Computed values

crystal	space group	case	lab value	theory	remark	computed band gap [eV]
Sr₂Rh	-	(111)-cut slab, ~8 Å thick, outermost Sr replaced by Na	-	HSE06 hybrid DFT	doubtful: the k-mesh, or the interpolation on it, may be too coarse	0.54
Co₂Se₃ (cobalt sesquiselenide)	-	(0001)-cut slab, ~10 Å thick, outermost Co replaced by Mn	-	GGA-PBEsol	-	0.00
Cu₈GaGe₂	Immm, #71	-	-	OFR2	-	0.00
SrHfIr₂Al	I4̄m2, #119	-	-	HSE06 hybrid DFT	-	0.00
Hf₅Zn	P4/mmm, #123	-	-	r2SCAN meta-GGA	-	0.00
Be₆NiZn	R3̄m, #166	-	-	r2SCAN meta-GGA	-	0.00
Zr₂VN₂ (110) surface	C2/m, #12	12.3 Å thick film	-	r2SCAN+SOC	-	0.00
wurtz-stannite AgCd₂GaSe₄	Pmn2₁, #31	-	band gap = 1.7 eV (293 K, optical absorption edge)	HSE06 hybrid DFT	-	1.52
Y₂Ni₃ (110) surface	Cmce, #64	4.4 Å thick film	-	HSE06 hybrid DFT	-	0.00
Co₄PtAl₅ (110) surface	P4/mmm, #123	5.9 Å thick film	-	HSE06 hybrid DFT	-	0.00
FeGa3	P42/mnm	-	-	HSE06 hybrid DFT	-	0.90
Y₆RhZn₅ (010) surface	Cmmm, #65	14.8 Å thick film	-	HSE06 hybrid DFT	-	0.00
K₆O₂Se (112̄0) surface	P3̄1m, #162	3.4 Å thick film	-	HISS+SOC	-	1.83
HfZrBiSb	P3̄m1, #164	-	-	HSE06 hybrid DFT	-	0.00
CsKNa₂Mg₄Bi₄	I4mm, #107	-	-	HSE06 hybrid DFT	-	0.71
Li₂BaAs₂	I4/mmm, #139	-	-	vdW-DF-cx	doubtful: so small a gap may close between the k-points	0.03
Rh₅Ni₄ (101) surface	I4/mmm, #139	13.2 Å thick film	-	HSE06 hybrid DFT	-	0.00
PdNiSb	F-43m	(110) surface, 6.2 Å film	-	HISS	-	0.00
Mg₂SeTe	R3̄m, #166	-	-	r2SCAN meta-GGA	-	1.07
Sc₂Co₃Si (101̄0) surface	P6₃/mmc, #194	4.3 Å thick film	-	HISS	-	0.00
Rh₄Zn₃Sb (100) surface	I4/mmm, #139	10.8 Å thick film	-	DFT-LDA	-	0.00
V3Mo3Al	P-1	(100) surface, 10.2 Å film	-	r2SCAN meta-GGA	-	0.00
Co₅Ge₃ (101̄1) surface	P6₃/mcm, #193	9.3 Å thick film	-	r2SCAN meta-GGA	-	0.00
VSe (vanadium(II) selenide)	Pnma, #62	-	-	MS-B86bl	-	0.00
In₅Sb₂PS₃	Pmm2, #25	-	-	WC	doubtful: the gap is so narrow that the bands may be crossed or inverted	0.06
YPtPdIn (110) surface	F4̄3m, #216	11.8 Å thick film	-	HSEsol	-	0.00
Rb₄SeTe	R3̄m, #166	-	-	AM05	-	1.88
LaIrZn	-	(112̄0)-cut slab, ~11 Å thick, outermost Ir replaced by Ru	-	optB88-vdW	-	0.00
Ir₄Pt₅	I4/mmm, #139	-	-	HSE03	-	0.00
LaFe₂Si (112̄0) surface	R3̄m, #166	8.1 Å thick film	-	HSE06 hybrid DFT	-	0.00
TaNbSn (100) surface	I4mm, #107	7.0 Å thick film	-	HSE06 hybrid DFT	-	0.00
CaZnIn (101̄0) surface	P6̄2m, #189	12.6 Å thick film	-	r2SCAN meta-GGA	-	0.00